Simulation summary

When a Rh atom occupying a Cd lattice site (RhCd) in chalcopyrite CdSnP2 (1 of 8 replaced) is calculated with r2SCAN meta-GGA, the substitution energy E_sub is 0.55 eV.
We ran r2SCAN meta-GGA on Ti2WNi (Fm-3m) and found that its cell length a is 6.146 Å.
When a neutral Y-on-In antisite (YIn) in YSc2Pd4In (R-3m) (supercell size: 32 atoms, reference: pure elements) is calculated with GGA-PBEsol, the defect formation energy is 0.16 eV.
We ran r2SCAN meta-GGA on a (001)-oriented surface of VW5Mo6 (Immm) (6.6 Å slab) and found that its vacuum work function is 4.81 eV.
We ran GGA-PBEsol on a (110)-oriented surface of RaO (Fm-3m) (4.0 Å slab) and found that its E_vac − E_CBM is 1.35 eV.
We ran r2SCAN meta-GGA on Si substituting for C in RbCrC2O6 (R-3) (1 in 8) and found that its substitution energy E_sub is -2.33 eV.
When a Bi atom occupying a Ti lattice site (BiTi) in eta-carbide-type Ti3Cu3O (1 of 12 replaced) is calculated with HSE06 hybrid DFT, the electronic density of states near the Fermi level (within about 0.4 eV) is 0.481 states/eV per atom.
We ran PET-MAD-S 1.6 (machine-learned potential) on Rb2Ga2Se3S (P1) and found that its atomic volume is 31.3 Å³/atom.
When the (10-11) surface of V3Ru2Ga2 (R-3m) (3.6 Å film) is calculated with TM, the electronic density of states near the Fermi level (within about 0.2 eV) is 1.246 states/eV per atom.
When a (001)-oriented surface of VNbO4 (P2/c) (5.0 Å slab) is calculated with r2SCAN meta-GGA, the γ_surf is 1.30 J m-2.
We ran PET-OMat-S (machine-learned potential) on FePd3 (I4/mmm) (remark: without LO-TO splitting) and found that its ω_max(Γ) is 205 cm-1.
We ran GGA-PBEsol on a Cu atom occupying an Ag lattice site (CuAg) in La6AuAg (C2/m) (1 of 4 replaced) and found that its substitution energy E_sub is 0.24 eV.
When the (010) surface of CoNi2Se4 (C2/m) (3.6 Å film) is calculated with GGA-PBEsol, the electronic density of states near the Fermi level (within about 0.2 eV) is 0.920 states/eV per atom.
We ran r²SCAN+rVV10+SOC on the neutral Ba vacancy (VBa) (14-fold site) in Ba3SrMg4 (P4/mmm) (supercell size: 32 atoms, reference: pure elements) (remark: doubtful: it includes the strain energy of another functional's geometry) and found that its defect formation energy is 1.75 eV.
When Zn substituting for W in WAl5 (P6322) (1 in 8) is calculated with HSE06 hybrid DFT, the electronic density of states near the Fermi level (within about 0.4 eV) is 0.209 states/eV per atom.
We ran DFT-LDA on the (100) surface of MnPd4Cu4 (I4/mmm) (7.9 Å film) and found that its net magnetization is 0.47 Bohr magnetons per atom.
We ran GGA-PBEsol on a Fe atom occupying a Mn lattice site (FeMn) in Sr2MnS2F2 (P-4m2) (1 of 4 replaced) and found that its theoretical largest Eg near the Fermi energy is 0.814 eV and its theoretical energy gap between occupied and unoccupied states is 0.060 eV.
When a (110) surface slab of CaLa4Au5 (approximately 10 Å thick, {110} in cubic notation, with strontium replacing the outermost calcium) is calculated with r2SCAN meta-GGA, the vacuum work function is 2.70 eV.
When CdCl2-type CoCl2 is calculated with HSE06 hybrid DFT, the theoretical band-gap energy is 4.09 eV. Experiment gives CoCl2 (R-3m) an optical gap of 3.35 eV (single crystal, charge-transfer absorption edge).
When LaRhAl5 (P4/mmm) is calculated with r2SCAN meta-GGA, the cell length a is 4.360 Å and the length of lattice vector c is 7.112 Å.
When the neutral Ge self-interstitial (Ge_i) in RbGeVCl6 (P312) (calculated in a cell of 27 atoms) is calculated with DFT-LDA, the total spin magnetic moment of the cell is 8 μB and the largest atomic spin magnetic moment is 2.284 μB.
We ran r2SCAN meta-GGA on the neutral In vacancy (VIn) in Mg6In2N (Fm-3m) (supercell size: 72 atoms, reference: pure elements) and found that its defect formation energy is 0.89 eV.
We ran HSE12s on SrPdGe3 (I4mm) and found that its electronic density of states near the Fermi level (within about 0.4 eV) is 0.287 states/eV per atom.
When alpha-Mg2C3 is calculated with MS-PBEl, the atomic volume is 12.8 Å³/atom.